First-principles data

Within r2SCAN, La2MgSb4 in P-4m2 is found to have a formation energy from the elements of -0.99 eV per atom.
NaAg4As2 in R-3m, no. 166 was studied in r2SCAN, where its average volume per atom equals 20.1 Å3/atom.
K2BeS2 in P21/c was studied in HSE06, where its calculated bandgap equals 3.88 eV.
Within r2SCAN0, KSmF4 in Pnma, no. 62 is found to have an average volume per atom of 14.4 Å3/atom. As measured, KSmF4 (Pnma) has a volume of 15.10 Å³/atom (diffraction).